formula, space group, system, theory, remark, result, measured
Hf1 Ir2 Ni1 Si4, "Pm, monoclinic", +1.6% biaxial strain parallel to (010), PET-MAD-S 1.6 (machine-learned potential), -, V/N 14.7 Å3/atom, -
ordered Ge0.7Si0.3, "R3m, rhombohedral", -, PET-OMAD-S (machine-learned potential), -, V/N 21.8 Å3/atom, -
HfZr3O8, Pmm2, -, vdW-DF-cx, -, conduction-band effective mass 0.82 m₀, -
Si5 Sn1, "Imm2, orthorhombic", at p = 1.5 GPa, GGA-PBE, doubtful: the gap is so narrow that the bands may be inverted, conduction-band effective mass 0.27 m₀, -
Al1 Bi2 Fe1 O6, "Pmm2, orthorhombic", +2% biaxial strain parallel to (001), rev-vdW-DF2, not the ground state, net magnetization 0.50 Bohr magnetons per atom, -
Ag1 Cd1 F6 V1, "P-31c, trigonal", -, PBE+U, -, cell parameter a 5.728 Å; lattice parameter c 9.352 Å, -
Ge1 In2 O7 Si1, "Cm, monoclinic", +1% biaxial strain parallel to (010), HSE06@PBE, -, theoretical Eg 4.18 eV, -
tin(IV) sulfide (SnS2), -, "2D form, uniaxial strain εxx = +2%, x ∥ shortest lattice vector", PBEsol0, -, theoretical lowest direct band-gap energy E_dir 3.361 eV, -
N5 Nb2 Ti3, "R-3m, rhombohedral", +1.6% biaxial strain parallel to (10-10), PET-OMAD-S (machine-learned potential), -, "E_strained − E_unstrained 7.367 meV per atom; average in-plane normal stress (+ tensile, − compressive) 7.247 GPa", -
Ge4 Si1 Sn1, "C2, monoclinic", -, HSE06@PBE, -, theoretical Eg 0.84 eV, -
ordered Sn0.5Ge0.5O2, "C2/m, monoclinic", -, r²SCAN, -, conduction-band effective mass 0.42 m₀, -
2H-CuInO2, P63/mmc, -, DFT-LDA, -, theoretical Eg 0.55 eV, -
O5 Ti1 W1, "I4mm, tetragonal", at p = 20 GPa, GGA-PBEsol, -, theoretical Eg 1.02 eV, -
Al2 O6 Sn1 Sr1, "R32, rhombohedral", -, r²SCAN, -, V/N 10.4 Å3/atom, -
ordered Si0.5Ge0.5, "P3m1, trigonal", "-1.5% [1-100] uniaxial strain, lateral dimensions fixed", GGA-PBE, without LO-TO splitting, highest phonon wavenumber at q = 0 (without LO–TO splitting) 467 cm^-1, "Si0.5Ge0.5 (diamond-type random alloy, Fd-3m): highest zone-centre phonon 490 cm⁻¹ (film, 300 K, Raman scattering)"
cubic perovskite strontium manganite, -, same cell size and shape as SrVO3, GGA-PBEsol, -, mean nearest-neighbour distance 2.066 Å; Mn-site bond length averaged over the 6 nearest neighbours 1.908 Å, -
fluorite-type Al2Cu, -, -3% biaxial strain parallel to (001), r2SCAN+D4, -, V/N 15.0 Å3/atom, unstrained Al2Cu (I4/mcm): volume 14.96 Å³/atom (diffraction)
InSc2AlN4, P-4m2, -0.75% biaxial strain in the (001) plane, r²SCAN, -, V/N 13.6 Å3/atom, -
Li9Ge4, P63/mmc, +3.38% shear strain between [1-100] and [11-20], GGA-PBEsol, -, theoretical Eg 0.00 eV, -
D0a MoNi3, -, -, GGA-PBEsol, -, V/N 11.4 Å3/atom, volume 11.90 Å³/atom (diffraction)
Mg1 Ni3 O4, "R-3m, rhombohedral", at p = 3 GPa, GGA-PBEsol, -, net magnetization 0.00 Bohr magnetons per atom, -
tetragonal PTO, -, uniaxially strained by +3% along [001], GLLB-SC, doubtful, conduction-band effective mass 1.10 m₀, -
Cd1 La2 Sn1, "Amm2, orthorhombic", -, GGA-PBEsol, doubtful: it includes the strain energy of another functional's geometry, formation enthalpy -0.53 eV/atom, -
C1 Mo1 N2 Ti2, "P-3m1, trigonal", "+2.4% [1-100] uniaxial strain, lateral dimensions fixed", GGA-PBEsol, -, electronic DOS in a window of about ±0.4 eV centered on the Fermi energy 0.412 states/eV per atom; E_strained − E_unstrained 8.642 meV per atom; uniaxial stress (tension positive) 11.94 GPa, -
Ba2 O6 Sn1 Zr1, "P4/mmm, tetragonal", -, MACE-MPA-0 (machine-learned potential), -, formation enthalpy -2.86 eV/atom, -
ordered InTe0.6S0.4, "I4/mmm, tetragonal", uniaxially strained by -4.5% along [100], GGA-PBEsol, -, lattice parameter c 29.87 Å; ρ 6.475 g cm⁻³; mean nearest-neighbour distance 2.843 Å; shortest In–neighbor distance in the first coordination shell 2.656 Å; ⟨ε⊥⟩ 1.595 %, -
rhombohedral BTO, -, -, r²SCAN, -, theoretical Eg 2.97 eV, "BaTiO3 (P4mm): band gap 3.1 eV (undoped, approximate)"
Ag6 Mn1 O4, "P63mc, hexagonal", -, GGA-PBEsol, -, DOS spin polarization near EF 0.54 %; maximum local spin moment 1.340 Bohr magnetons, -
N5 Nb3 Ta1 V1, "R3m, rhombohedral", at p = 6 GPa, r²SCAN, -, V/N 10.2 Å3/atom, -
rhombohedral chromium sesquisulfide, -, -, GGA-PBEsol, not the ground state, maximum local spin moment 2.970 Bohr magnetons, "ordered moment 1.36 μB (β, for Cr, 4.2 K, Cr II site)"
Sb2SeTe2, -, sheet, GGA-PBEsol, doubtful, ionization potential 5.45 eV, -
epsilon-iron monosilicide, "P213, cubic", uniaxially strained by +2.4% along [001], CHGNet 0.3.0 (machine-learned potential), -, V/N 11.0 Å3/atom, -